{"formula": "orthorhombic Sn3ZnO4", "sg": "Pmm2", "xc": "PBE+D3(BJ)", "volume [Å³ per atom]": 17.4}
{"formula": "trigonal CaZrMoO6", "sg": "P312", "xc": "MACE-MPA-0 (machine-learned potential)", "volume [Å³ per atom]": 14.1}
{"formula": "trigonal Cu2CdSnO4", "sg": "P-31m", "xc": "MACE-MPA-0 (machine-learned potential)", "volume [Å³ per atom]": 14.5}
{"formula": "tetragonal RuNbN2", "sg": "P4/mmm", "xc": "SevenNet-l3i5 (machine-learned potential)", "volume [Å³ per atom]": 10.7}
{"formula": "trigonal RuCuNi", "sg": "P3m1", "xc": "PET-OMat-S (machine-learned potential)", "volume [Å³ per atom]": 12.3}
{"formula": "NbZr3O8", "sg": "I4/mmm", "xc": "PET-OMAD-S (machine-learned potential)", "volume [Å³ per atom]": 10.6}
{"formula": "tetragonal ordered PbZr0.5Hf0.5O3", "sg": "P4mm", "xc": "PBE", "volume [Å³ per atom]": 14.7}
{"formula": "tetragonal NaBiS2", "sg": "I41/amd", "xc": "PBEsol", "volume [Å³ per atom]": 22.9}
{"formula": "tetragonal GeSi2N4", "sg": "I-42d", "xc": "GFN1-xTB (tight binding)", "volume [Å³ per atom]": 10.9}
{"formula": "tetragonal YTaO4", "sg": "P-4m2", "case": "at 16 GPa", "measured": "YTaO4 (P2/c) at ambient pressure: volume = 12.21 Å³/atom (diffraction)", "xc": "MACE-MPA-0 (machine-learned potential)", "remark": "doubtful", "volume [Å³ per atom]": 10.8}
{"formula": "MgZnO2", "sg": "Pm", "case": "-0.75% biaxial strain in the (001) plane", "xc": "PBE", "volume [Å³ per atom]": 12.2}
{"formula": "rhombohedral ordered PbSe0.5Te0.5", "sg": "R-3m", "xc": "PET-MAD-S 1.6 (machine-learned potential)", "volume [Å³ per atom]": 32.4}
{"formula": "orthorhombic AuTe2I", "sg": "Pmma", "case": "-1.5% biaxial strain in the (010) plane", "measured": "unstrained AuTe2I (Pmma): volume = 30.24 Å³/atom (diffraction)", "xc": "MACE-MPA-0 (machine-learned potential)", "volume [Å³ per atom]": 33.4}
{"formula": "cubic TiOSe", "sg": "F-43m", "xc": "MACE-MPA-0 (machine-learned potential)", "volume [Å³ per atom]": 16.1}
{"formula": "orthorhombic FeSb2", "sg": "Pnnm", "case": "started as Pnn2", "measured": "volume = 20.32 Å³/atom (diffraction)", "xc": "PET-OMat-S (machine-learned potential)", "volume [Å³ per atom]": 20.4}
{"formula": "rhombohedral ordered In0.2Ga0.8P", "sg": "R3m", "case": "at 1.5 GPa", "xc": "PBE", "volume [Å³ per atom]": 21.7}